DFT results

GaSi3Y3 [#63]; DFT (r2SCAN); ρ_calc: 4.80 g cm⁻³; signed distance to the hull of all other phases (positive above): 40 meV/atom; E_coh: 4.96 eV/atom; density of states at the Fermi energy: 0.46 per eV per atom
F16Mn24O32PbSi7 [#8]; r2SCAN+U; ΔH_f: -2.58 eV/atom
NaTl-type LiZn; DFT (r2SCAN); average volume per atom: 14.2 Å3/atom [experiment: volume = 15.14 Å³/atom (diffraction)]
α-BaO8P2Zr [#12]; an estimate of Ce³⁺'s light (r2SCAN+U ΔSCF and a learned potential's force constants, scaled to measurement); estimated Ce³⁺ 5d→4f emission energy: 4.09 eV
B2BaGa2O7(1 1 2) surface [#63]; DFT (r2SCAN); γ_surf: 0.99 J/m^2
Ba2CuLi(0001) surface [#194]; DFT (r2SCAN); r²SCAN adsorption energy E_ads of molecularly adsorbed N2: -1.24 eV
MnMoZr(0 2 1) surface [#63]; DFT (r2SCAN); γ_surf: 2.30 J/m^2
NASICON-type BaO24P6Ti4, antimony dopant on a titanium site; the study of a defect (r2SCAN, along one configuration coordinate); FWHM of the defect emission band at room temperature: 0.76 eV; defect Huang-Rhys factor S: 8.0
Al2Cu4Ti3(1 0 0) surface [#63]; DFT (r2SCAN); γ_surf: 2.07 J/m^2
Cu9La3Pd2 [#71]; DFT (r2SCAN); ρ_calc: 8.28 g cm⁻³; signed distance to the hull of all other phases (positive above): 59 meV/atom; E_coh: 4.19 eV/atom; density of states at the Fermi energy: 0.38 per eV per atom
BaBi2OSr3 [#107]; hybrid DFT (HSE06); HSE06 conduction-band complexity factor: 1.4; HSE06 electron effective mass along the lightest direction: 0.16 m0; largest principal electron effective mass (HSE06): 0.98 m0; minimum vertical separation between the two lowest conduction bands near the CBM (HSE06): 0.62 eV; assured electron Fermi-surface complexity factor N_v*K* at the HSE06 level: 1.4; assured m*_DOS,e (HSE06): 0.27 m0
As2CrCuSe6(1 0 -1) surface [#5]; r2SCAN+rVV10 (remark: perhaps lowered by a distortion); γ_surf: 0.36 J/m^2
Ba7LuAl16O32 [P1]; DFT (r2SCAN) (remark: the magnetic order is undecided); maximum local magnetic moment: 0.12 μ_B; net magnetization: 0.01 T
orthorhombic antiperovskite OSiSr3; hybrid DFT (HSE06); theoretical minimum direct band gap: 0.70 eV [experiment: optical gap = 0.84 eV (from a Tauc plot for a direct gap, at room temperature, by diffuse reflectance, on a pressed powder)]
Mg3SSe2 [#164]; r2SCAN+rVV10; average volume per atom: 19.3 Å3/atom
D022-TiGa3 [I4/mmm], (112) surface, slab: large; the study of adsorption in HSE06 (starting from r2SCAN's structures); DFT-HSE06 adsorption energy of atomic hydrogen: -0.23 eV
BaPt4GaGe [Cmmm], (110) surface; r2SCAN+rVV10; γ_surf: 1.17 J/m^2
CdIn8Mg7S4Se16 [#156]; HSE06+D3; theoretical band gap E_g: 1.68 eV
Cu3SbTe4 [#121], neutral antimony vacancy defect, Sb-rich limit; r2SCAN+rVV10; formation energy: 1.40 eV
NaBiSe2 [R-3m]; r2SCANh; theoretical band gap E_g: 1.89 eV
Mg12Nd(1 1 2) surface [#139]; DFT (r2SCAN); E_vac − E_F: 3.50 eV
K3SiTe3 [C2/m]; DFT (r2SCAN); average volume per atom: 37.7 Å3/atom [experiment: volume = 37.13 Å³/atom (diffraction)]
Pm3Au5 [P-62m]; DFT (r2SCAN); average volume per atom: 23.4 Å3/atom
Al2Cu2SSe3 [#5], chlorine at an interstitial site; the study of a defect (r2SCAN, against HSE06's band edges); formation energy of the defect with the Fermi level at mid-gap, under growth conditions that favour it: 2.83 eV; interstitial E_f at E_F = E_g/2 (elemental chemical potential): 1.32 eV